First-principles data

Ti3VC2Ga2 [P3m1] | GGA-PBEsol | bulk modulus 158 GPa
Cu₂HgGeSSe₃ [Cm], under an applied pressure of 2 GPa | GGA-PBEsol (remark: without LO-TO splitting) | top optical phonon 347 cm⁻¹
Y₂IrGa₃ [Cm] | GGA-PBEsol | resistivity at 300 K 46.4 μΩ cm
InGaN2 [Pmc21] | PET-MAD-S 1.6 (machine-learned potential) | volume 13.3 Å³ per atom
Sc2RuZn2 [I4/mmm] | PET-OMat-S (machine-learned potential) | energy of formation -0.43 eV per atom
ordered KSe₀.₅S₀.₅ [P6₃mc], (0001) biaxial strain, ε = +4.5% | GGA-PBEsol | calculated smallest direct gap 1.268 eV
AgNCO [P2₁/m] | HISS | calculated band gap 5.16 eV
W₂RuN [P6̄m2] | HSE | calculated band gap 0.00 eV
Al5Ge3 [P1] | GGA-PBEsol | volume 19.7 Å³ per atom
Ir₂AgZn₃ [Cmmm] | HISS | density of states within about 0.2 eV of the Fermi level 0.126 states/eV per atom
Au₃InSnBi [R3], strained +5.4% in shear between [112̄0] and [11̄00] | TM | density of states within about 0.2 eV of the Fermi level 0.418 states/eV per atom
BaSr₂CaO₄ [P4/mmm] | SevenNet-0 (machine-learned potential) | elastic Debye temperature 382.6 K
ordered SnS₁.₇₅Te₀.₂₅ [R3m] | GGA-PBEsol | bulk modulus 39 GPa
stannite Cu₂HgGeTe₄ | r²SCAN | energy of formation -0.15 eV per atom
TaAu [P4/mmm], (3+3) SL | r²SCAN | density of states within about 0.4 eV of the Fermi level 0.554 states/eV per atom | Drude plasma energy (mean over directions) 4.053 eV | Drude plasma energy (in the basal plane) 4.345 eV | Drude plasma energy (along c) 3.393 eV | resistivity times mean free path, ρλ (mean over directions) 15.52 10⁻¹⁶ Ω m² | resistivity times mean free path, ρλ (in the basal plane) 13.29 10⁻¹⁶ Ω m²
Sc₄PAsBi₂ [P2/m] | MACE-MPA-0 (machine-learned potential) | volume 23.1 Å³ per atom
Pd₂CuIn [P4/mmm] | BLYP | energy of formation -0.31 eV per atom
PdPt₅Ag₂ [Immm], ε_[001] = -1.6%, uniaxial | PET-OMat-S (machine-learned potential) (remark: without LO-TO splitting) | top optical phonon 211 cm⁻¹
In4BSb5 [R3m] | AM05 (remark: doubtful: it includes the strain energy of another functional's geometry) | energy of formation 0.18 eV per atom
Ca₂Rh₃Co₂B₄ [Fmmm] | SevenNet-0 (machine-learned potential) | volume 13.0 Å³ per atom
YRh [P2₁/m] | GGA-PBEsol | volume 20.4 Å³ per atom [experiment: YRh (Pm-3m): volume = 19.77 Å³/atom (diffraction)]
CoTeI [Pmmn], under an applied pressure of 1 GPa | optB88-vdW | calculated band gap 0.00 eV
LuCo2BGe [I4mm], on the lattice of LaCo2BGe | GGA-PBEsol | resistivity times mean free path, ρλ (along c) 8.608 10⁻¹⁶ Ω m²
FrRbCuAgTe2 [C2/m] | r2SCAN+rVV10 | mean electron mass 0.11 electron masses
MgRuO₄ [Pnc2], (001) biaxial strain, ε = +0.8% | SevenNet-0 (machine-learned potential) | energy relative to the unstrained cell 0.751 meV/atom | mean in-plane stress, positive in tension 1.348 GPa
ordered In₀.₂Ga₀.₈P [I4̄m2] | GGA-PBEsol | transverse speed of sound in a polycrystal 3.309 km/s | elastic Debye temperature 396.0 K
HgIn4Sb4S [R3m], +1% uniaxial strain along [1-100] | HSE | volume 33.6 Å³ per atom
Al₂Te₂BrI [Cm] | rVV10 (remark: without LO-TO splitting) | top optical phonon 405 cm⁻¹
ZrAuGa [P63mc] | sX-LDA | calculated band gap 0.00 eV
YZrGe [P4/nmm] | GGA-PBEsol | bulk modulus 89 GPa
In₃GaP₃As [Pm], under an applied pressure of 6 GPa | rMS-RPBEl | volume 23.5 Å³ per atom
InGa₄As₂Sb₃ [R3m], ε_[0001] = +1.5%, uniaxial | PET-OMat-S (machine-learned potential) | energy relative to the unstrained cell 1.764 meV/atom | uniaxial stress, positive in tension 1.310 GPa